According to DFT (PBEsol), Pd$_2$Cu$_5$ (C2/c) has a heat of formation of -0.07 eV atom⁻¹. At the optB88-vdW level, Cs$_4$IrS$_4$ (C2/m) (ε_[100] = +3%, uniaxial) (remark: not the ground state) shows a highest spin magnetic moment among all atomic sites of 1.368 Bohr magnetons. According to SevenNet-0 (machine-learned potential), K$_2$CdSn (Cmcm) has an incompressibility of 13 GPa. At the hybrid DFT (HSE06) level, Ba$_6$SSe$_3$Te$_2$ (C2/m) ((100)-plane biaxial strain: -2.4%) shows a maximum first-shell bond length around barium of 3.487 Å and an out-of-plane strain ε$_⊥$ for the (100) orientation of 0.838 %. According to DFT (PBEsol), Ti$_{12}$Cu$_3$Ni (I4/mmm) (ε_[110] = -1%, uniaxial) has a V/N of 15.1 Å³/atom. When unstrained LaFeO3 (Pnma) is measured, the volume is 12.10 Å³/atom (50 K, diffraction). According to DFT (r2SCAN), LaFeO$_3$ (lanthanum iron oxide) (Imma) ((001)-plane biaxial strain: -0.8%) has a V/N of 12.1 Å³/atom. In the lab, NbN (phase not stated) shows a band gap of 0 eV (a metal, no gap). At the DFT (r2SCAN) level, delta′-NbN (P63/mmc) shows a theoretical E$_{gap}$ of 0.00 eV. According to DFT (r2SCAN), La$_4$AgAuPb$_4$ (Cm) has a D(E) averaged from about 0.2 eV below to about 0.2 eV above E$_F$ of 0.714 states/eV per atom. According to hybrid DFT (HSE06), HfAl$_2$F$_8$ (C2/m) ((010)-plane biaxial strain: -1%) has a theoretical E$_g$ (direct) of 4.041 eV, a harmonic mean of the directional hole effective masses of 2.045 m_e, an energy relative to the unstrained structure of 1.971 meV per atom and an average in-plane stress (tensile positive) of -1.862 GPa. According to hybrid DFT (HSE06), Ti8NiCd3 (P4/mmm) has a theoretical E$_{gap}$ of 0.00 eV. At the r²SCAN+D3(BJ) level, α-oxygen (O) shows an effective mass of electrons of 2.33 m_e. According to DFT (PBEsol), Li$_2$ThBi$_2$ (P-3m1) has a C13 of 24.63 GPa, a C33 of 62.08 GPa, a C44 of 18.67 GPa, a Poisson's ratio (Voigt–Reuss–Hill average) of 0.266, a polycrystalline longitudinal elastic wave velocity v$_l$ of 2.927 km/s and a polycrystalline shear wave velocity of 1.653 km/s. At the r²SCAN+SOC level, Ca$_2$PtAu (Amm2) (ε_[100] = +1.2%, uniaxial) shows a theoretical E$_{gap}$ of 0.00 eV. At the hybrid DFT (HSE06) level, YScO$_4$ (Cm) ((001)-plane biaxial strain: -1%) shows a theoretical E$_g$ (direct) of 5.630 eV, a harmonic mean of the directional hole effective masses of 2.035 m_e, an energy relative to the unstrained structure of 2.266 meV per atom and an average in-plane stress (tensile positive) of -2.924 GPa. At the DFT (r2SCAN) level, Ba$_2$ZnF$_6$ (I4/mmm) shows a heat of formation of -3.68 eV atom⁻¹. According to DFT (r2SCAN), L12 PtNi$_3$ (sheared by +3.6% between the [110] and [001] axes) has a highest spin magnetic moment among all atomic sites of 0.850 Bohr magnetons. According to DFT (PBEsol), PbMgSSe (R-3m) (R3m ordering, 12% unlike pairs) has a D(E) averaged from about 0.4 eV below to about 0.4 eV above E$_F$ of 0.049 states/eV per atom and a ΔE relative to the R-3m configuration of 3.496 meV per atom. According to DFT (PBEsol), Ce$_2$Rh$_3$Al (R-3m) has a volumetric mass density of 9.755 g/cc, a mean nearest-neighbour (NN) spacing of 2.649 Å, a unit-cell edge length a of 5.585 Å, a c of 11.64 Å and an average Ce-site bond length (16 nearest neighbors) of 3.152 Å. According to PET-OMat-S (machine-learned potential), ordered In$_{0.6}$Al$_{0.4}$Sb$_{0.8}$As$_{0.2}$ (Imm2) has a lowest zone-center optical phonon frequency (negative if imaginary) of 35.36 1/cm. According to DFT (r2SCAN), eitelite Na$_2$MgC$_2$O$_6$ has a theoretical E$_{gap}$ of 5.21 eV. At the r²SCAN+rVV10 level, Sn$_3$PtS$_6$Se$_2$ (C2/m) shows a heat of formation of -0.53 eV atom⁻¹. At the DFT (r2SCAN) level, Ba$_2$BiBr (R-3m) (at the lattice parameters of Ba$_2$BiI) shows an incompressibility of 15 GPa. Measurements on ZrS2 (P-3m1) find a formation enthalpy of -135.3 kcal/mol, or -1.956 eV/atom (298 K). According to OFR2, ZrS$_2$ (zirconium disulphide) (R-3m) (remark: doubtful: it includes the strain energy of another functional's geometry) has a heat of formation of -1.71 eV atom⁻¹. At the DFT (PBEsol) level, orthorhombic LaInHgS3 (Cmcm) (uniaxial strain ∥ [100]: -0.5%) shows a harmonic mean of the directional hole effective masses of 0.519 m_e, an energy relative to the unstrained structure of 0.068 meV per atom and a longitudinal stress in uniaxial tension (+) or compression (−) of -0.147 GPa.